First-principles data

CdSnSe2 (Pnma) | PBEsol | calculated energy gap: 1.38 eV
CdGa2Se4 (C2221) | r2SCAN+rVV10 | calculated energy gap: 1.65 eV; vs experimental value: CdGa2Se4 (I-4): band gap = 2.43 eV
dithallium sulfide (P6_3/mmc, no. 194) | HSE06 | calculated energy gap: 0.15 eV; vs experimental value: Tl2S (R-3): band gap = 1.2 eV
HfSn2O6 (P4_2/mnm, no. 136) | DD-r2SCANH with spin-orbit coupling | calculated energy gap: 5.27 eV
Cs3SbSe4 (Pnma) | DD-r2SCANH with spin-orbit coupling | calculated energy gap: 3.44 eV
ScPt6Zn (P4/mmm, no. 123) | r²SCAN | calculated energy gap: 0.00 eV
GaVI3 (Cmcm, no. 63) | HSE06 | calculated energy gap: 2.82 eV
Rh6In3BiS4 (C2/c, no. 15), no spin | HSE06 | calculated energy gap: 0.18 eV
Th2N2Po (I4/mmm) | HSEsol | calculated energy gap: 1.95 eV
Ir11AgSn10Te2 (P-3m1, no. 164) | r²SCAN | calculated energy gap: 0.00 eV
BeRh2O4 (Pnma, no. 62) | r2SCANh | calculated energy gap: 2.34 eV
ordered Ba0.875Ca0.125O2 (I-42m, no. 121) | HSE06 | calculated energy gap: 4.13 eV
AlSeI (Pnma) | r2SCAN+rVV10 | calculated energy gap: 2.07 eV
LiTiO2F (C2/m, no. 12) | GW (G₀W₀@r2SCAN) | calculated energy gap: 6.05 eV
Mg2Ir2Zn (Immm, no. 71) | r²SCAN | calculated energy gap: 0.00 eV
KNaTe (Pnma, no. 62) | DD-r2SCANH with spin-orbit coupling | calculated energy gap: 3.66 eV
RbSr2CmSn12O16 (P3, no. 143) | HSE06 | calculated energy gap: 2.49 eV
Sc2HfTiOs4 (I4/mmm) | r²SCAN | calculated energy gap: 0.00 eV
AcP (Fm-3m) | HSE06 | calculated energy gap: 0.56 eV
zinc orthosilicate phase II | HSE06 | calculated energy gap: 4.69 eV; vs experimental value: Zn2SiO4 (willemite, R-3): band gap = 5.4 eV
Ti3NbC4 (I4/mmm, no. 139) | r²SCAN | calculated energy gap: 0.00 eV
hollandite-type BaTi6O12 (I4/m, no. 87) | HSE06 | calculated energy gap: 1.32 eV
Pr2Ti3O8Cl2 (Pbcn, no. 60) | HSE06 (remark: 4f levels left out) | calculated energy gap: 4.71 eV
Cu3TaSe2S2 (Pmn2_1, no. 31) | DD-r2SCANH with spin-orbit coupling | calculated energy gap: 1.40 eV